{"formula": "In2Mn2Ga2O9 (indium manganese gallium oxide)", "sg": "Pbam", "xc": "r2SCAN", "maximum site-projected spin moment [Bohr magnetons]": 2.900}
{"formula": "Cs3Fe2F9 (cesium iron fluoride)", "sg": "P6_3/mmc", "xc": "r2SCAN", "maximum site-projected spin moment [Bohr magnetons]": 4.240}
{"formula": "Li12Mn4SO11", "sg": "Amm2", "xc": "r2SCAN", "remark": "not the ground state", "maximum site-projected spin moment [Bohr magnetons]": 3.063}
{"formula": "Sr2HfRuO6 (strontium hafnium ruthenium oxide)", "sg": "I4/m", "xc": "HSEsol", "maximum site-projected spin moment [Bohr magnetons]": 1.486}
{"formula": "intermetallic Be15V6Cu8", "sg": "Fm-3m", "xc": "PBE", "maximum site-projected spin moment [Bohr magnetons]": 0.000}
{"formula": "TaMo3S5Se3", "sg": "P3m1", "case": "under biaxial strain of +1% in the (0001) plane", "xc": "LDA", "remark": "doubtful", "maximum site-projected spin moment [Bohr magnetons]": 0.006}
{"formula": "Li2MgMn3O8 (lithium magnesium manganese oxide)", "sg": "R-3m", "case": "uniaxially strained by +2.4% along [0001], zero transverse strain", "xc": "PBEsol", "maximum site-projected spin moment [Bohr magnetons]": 2.772, "strain energy E_s [meV per atom]": 2.780, "uniaxial normal stress (compression negative) [GPa]": 4.220, "experimental value": "unstrained Li2MgMn3O8 (cation-ordered cubic spinel, P4332): ordered moment 3 μB (powder, for Mn, 1.8 K, SQUID magnetisation isotherm up to 7 T)"}
{"formula": "CdMnO2", "sg": "R-3m", "case": "+1.5% biaxial strain in the (0001) plane", "xc": "revPBE", "remark": "not the ground state", "maximum site-projected spin moment [Bohr magnetons]": 4.384}
{"formula": "Li5Fe7O12 (lithium iron oxide)", "sg": "C2", "xc": "PBE+U", "maximum site-projected spin moment [Bohr magnetons]": 4.250}
{"formula": "Cd2InFeO5 (cadmium indium iron oxide)", "sg": "P6_3/mmc", "xc": "r2SCAN", "maximum site-projected spin moment [Bohr magnetons]": 4.130}
{"formula": "InCrBr3 (indium chromium bromide)", "sg": "P2_1/c", "case": "under biaxial strain of -1.5% in the (001) plane", "xc": "r²SCAN+rVV10", "maximum site-projected spin moment [Bohr magnetons]": 3.783}
{"formula": "CCTO (calcium copper titanium oxide)", "case": "biaxially strained by +1.5% in the (001) plane, cell otherwise fixed", "xc": "PBE", "maximum site-projected spin moment [Bohr magnetons]": 0.559, "strain energy E_s [meV per atom]": 6.341, "mean in-plane stress σ_∥ (positive = tensile) [GPa]": 6.762, "experimental value": "unstrained CaCu3Ti4O12 (perovskite-like, Im-3): ordered moment 1 μB (powder, for Cu, neutron diffraction)"}
{"formula": "intermetallic EuCo6Ga6", "sg": "P6/mmm", "xc": "PBE+U", "maximum site-projected spin moment [Bohr magnetons]": 6.700}
{"formula": "CrOBr", "case": "sheet", "xc": "HSE06", "maximum site-projected spin moment [Bohr magnetons]": 2.914}
{"formula": "PbCrGeO5", "sg": "C2/c", "xc": "PBE+U", "maximum site-projected spin moment [Bohr magnetons]": 2.650}
{"formula": "Y2Co17C", "sg": "C2/m", "xc": "PBE", "maximum site-projected spin moment [Bohr magnetons]": 1.660}